Computed values

According to PBE, Hf$_{2}$Ti$_{3}$Mo$_{3}$N$_{8}$ in Pm has a formation energy from the elements of -1.16 eV/atom.

At the PBE level, BaZrSb$_{6}$ in C2/m ((001) in-plane biaxial strain of +2.4%) shows a theoretical electronic band gap of 0.00 eV.

At the r²SCAN+rVV10 level, Sn$_{2}$BiNbO$_{6}$ in Amm2 shows a theoretical electronic band gap of 2.63 eV.

According to PBE, ordered Na$_{0.5}$Li$_{0.5}$TaS$_{3}$ in R3 has a lowest ω$_{opt}$(Γ) (< 0 if imaginary) of 62.61 cm⁻¹.

According to MACE-MPA-0 (machine-learned potential), InGaNAs in R3m has a Hill shear modulus of 28.93 GPa, a VRH Young's modulus of 76.68 GPa, an elastic modulus C$_{11}$ of 129.8 GPa, an elastic modulus C$_{12}$ of 52.88 GPa, an elastic modulus C$_{13}$ of 42.11 GPa and an elastic modulus C$_{33}$ of 125.6 GPa.

At the PBEsol level, Cs$_{2}$CdS$_{2}$O$_{6}$ in R$\bar{3}$m shows a lowest ω$_{opt}$(Γ) (< 0 if imaginary) of 76.01 cm⁻¹.

According to PBEsol, ordered PbTe$_{0.5}$S$_{0.5}$ in Fmmm (at a pressure of 4 GPa) has a volume per atom of 25.6 Å^3/atom.

At the PBE level, Nb$_{3}$MoCo$_{8}$ in P$\bar{4}$m2 (at a pressure of 12 GPa) shows a volume strain ε$_{V}$ of -4.707 %.

According to WC, HfMo$_{2}$N$_{3}$ in Cm has a density of electronic states g(E) within roughly 0.4 eV on either side of the Fermi level of 0.306 states/eV per atom.

At the LDA level, C in Fd-3m (+2% biaxial strain in the (001) plane) shows a theoretical electronic band gap of 3.52 eV. As measured, unstrained C (diamond, Fd-3m) has a band gap of 5.3 eV (0 K).

At the LDA level, W$_{3}$Cr$_{5}$ in Cmm2 shows a density of electronic states g(E) within roughly 0.2 eV on either side of the Fermi level of 0.734 states/eV per atom.

At the PBE+D3(BJ) level, a sheet of Sb2SeTe2 (-3% biaxial strain in its plane) shows a theoretical electronic band gap of 0.90 eV.

At the MACE-MPA-0 (machine-learned potential) level, ordered Hf$_{0.5}$Zr$_{0.5}$Si$_{2}$ in Amm2 (remark: without LO-TO splitting) shows a highest phonon wavenumber at q = 0 (without LO–TO splitting) of 407 cm⁻¹.

According to r²SCAN+rVV10, VPt$_{3}$ in Pm$\bar{3}$m has a theoretical electronic band gap of 0.00 eV.

At the WC level, Ba$_{2}$ZnS$_{3}$ in Pnma ((001) in-plane biaxial strain of -1.5%) shows a volume per atom of 25.2 Å^3/atom. In the lab, unstrained Ba2ZnS3 (Pnma) shows a volume of 26.74 Å³/atom (diffraction).

At the LDA level, YAl$_{2}$N$_{3}$ in Cmc2$_{1}$ shows a volume per atom of 12.0 Å^3/atom.